Simulation summary

At the PBEsol+DMFT level, YCo4Sn [Cmmm] shows a largest lasting moment of a d shell in the paramagnet of 0.816 μB, a largest instantaneous moment of a d shell of 1.598 μB and a mass enhancement of the quasiparticles of 2.412.
According to PET-OMAD-S (machine-learned potential), cubic Y6InBiO2 [Fm-3m] (+1% uniaxial strain along [110], other dimensions held) has an energy relative to the unstrained cell of 0.971 meV/atom and a uniaxial stress, positive in tension of 1.400 GPa.
According to PBEsol, orthorhombic Sc2Se2Te [Immm] (remark: doubtful) has a mean electronic relative permittivity of 12.47 and a long-wavelength refractive index (mean over directions) of 3.532.
According to PBEsol+SOC, tetragonal Cs2IrClBr5 [I4mm] (remark: doubtful) has a density of states within about 0.2 eV of the Fermi level of 0.517 states/eV per atom, a largest spin moment on one atom of 0.154 μB and a largest orbital moment on one atom, in size of 0.217 μB.
At the PBEsol+DMFT level, monoclinic MoTeS4 [P2/m] shows a largest lasting moment of a d shell in the paramagnet of 1.713 μB and a largest instantaneous moment of a d shell of 2.336 μB.
At the HSE06 level, rhombohedral Pt3Cu2 [R-3m] (at 12 GPa) shows a volume of 13 Å³ per atom.
At the HISS level, rhombohedral TlScF6 [R-3] (at 10 GPa) shows a lowest optical phonon at the zone centre (negative if imaginary) of 60.43 cm⁻¹.
At the PBEsol level, monoclinic Al3P2As [Cm] (remark: without LO-TO splitting) shows a top optical phonon of 434 cm⁻¹.
According to HSE06, hexagonal YScCTe [P-6m2] has a calculated band gap of 0.0 eV.
According to r²SCAN, hexagonal RbY2InS4 [P-6m2] (+2% biaxial strain in the (11-20) plane, other dimensions held) has an energy relative to the unstrained cell of 7.007 meV/atom and a mean in-plane stress, positive in tension of 2.019 GPa.
According to r2SCAN+D3(BJ), monoclinic SiAs [C2/m] (at 3 GPa) has a volume of 21 Å³ per atom.
At the r²SCAN level, tetragonal HfPb2SiO8 [I-4m2] shows an energy of formation of -2.0 eV per atom.
According to r2SCAN+rVV10, cubic ZnCd2 [Fm-3m] has a volume of 21 Å³ per atom.
At the HISS level, orthorhombic MgPd5 [Cmmm] shows a lowest optical phonon at the zone centre (negative if imaginary) of 111.1 cm⁻¹.
According to r²SCAN, tetragonal Zr2ZnGa [P4/mmm] has a volume of 18 Å³ per atom.
At the PBEsol level, hexagonal ZrPtGa [P6_3/mmc] (+0.75% uniaxial strain along [11-20]) shows a volume of 17 Å³ per atom.
According to r²SCAN, AgGaPH [P3m1] (on the lattice of KGaPH) has a mean distance to the nearest neighbour of 2.107 Å and a mean distance from the Ag site to its 3 nearest neighbours of 2.743 Å.
At the GAM level, trigonal InGa3PSb3 [P3m1] (+2% uniaxial strain along [0001]) shows a lowest optical phonon at the zone centre (negative if imaginary) of 35.17 cm⁻¹.
At the LDA level, L10 TaIr (+1% uniaxial strain along [100]) shows a density of states within about 0.2 eV of the Fermi level of 0.712 states/eV per atom, a mean Fermi velocity of 6.554 10⁵ m/s, an energy relative to the unstrained cell of 1.837 meV/atom and a uniaxial stress, positive in tension of 3.751 GPa.
According to r²SCAN, barium metal-I (-1.5% biaxial strain in the (001) plane) has a resistivity times mean free path, ρλ (in the basal plane) of 25.47 10⁻¹⁶ Ω m², a resistivity times mean free path, ρλ (along c) of 23.80 10⁻¹⁶ Ω m², an energy relative to the unstrained cell of 1.286 meV/atom and a mean in-plane stress, positive in tension of -0.195 GPa.
According to PET-MAD-S 1.6 (machine-learned potential), Zr3Ti3Ge2As [P-62m] has a lowest optical phonon at the zone centre (negative if imaginary) of 117.2 cm⁻¹.
According to r²SCAN, RaB2H6 [R3m] has a mean electron mass of 0.89 electron masses.
At the PBEsol level, tetragonal YGa6AlN8 [P-42m] shows a lowest optical phonon at the zone centre (negative if imaginary) of 116.1 cm⁻¹, a mean electronic relative permittivity of 6.198, a mean lattice thermal conductivity at 300 K of 35.93 W/(m K), a lattice thermal conductivity across the c axis at 300 K of 39.85 W/(m K), a lattice thermal conductivity along the c axis at 300 K of 28.08 W/(m K) and a mean lattice thermal conductivity at 300 K with a single isotope of each element of 37.50 W/(m K).
At the PBEsol level, orthorhombic CdBe4S2Se3 [Imm2] shows a bulk modulus of 79 GPa.
At the BEEF-vdW level, Ru3IrNi2 [P3m1] shows an energy of formation of 0.1 eV per atom.
According to r2SCAN+D3(BJ), trigonal Sn3Se4Te2 [P-3m1] (+0.8% uniaxial strain along [11-20]) has a volume of 28 Å³ per atom.
At the r²SCAN level, trigonal Ni2AuSn2 [P3m1] (at 9 GPa) shows a density of states within about 0.2 eV of the Fermi level of 0.356 states/eV per atom.
At the r2SCAN+SOC level, rhombohedral Ta3Mo3Sb2 [R32] shows an energy of formation of -0.1 eV per atom.
According to HISS, rhombohedral Ga3AlAs3Sb [R3m] has a volume of 24 Å³ per atom.
At the HSE06 level, monoclinic GaAlO3 [P2_1/m] shows a calculated band gap of 5.3 eV. Experiment gives GaAlO3 (alloy, R-3c) a band gap of 6.45 eV (film, XPS energy-loss onset).
At the r²SCAN level, theta-aluminium oxide [C2/m] shows a volume of 9 Å³ per atom. When Al2O3 (C2/m) is measured, the volume is 9.37 Å³/atom (diffraction).
At the PET-OMat-S (machine-learned potential) level, tetragonal Au4SnSb [P4/mmm] shows a bulk modulus of 92 GPa.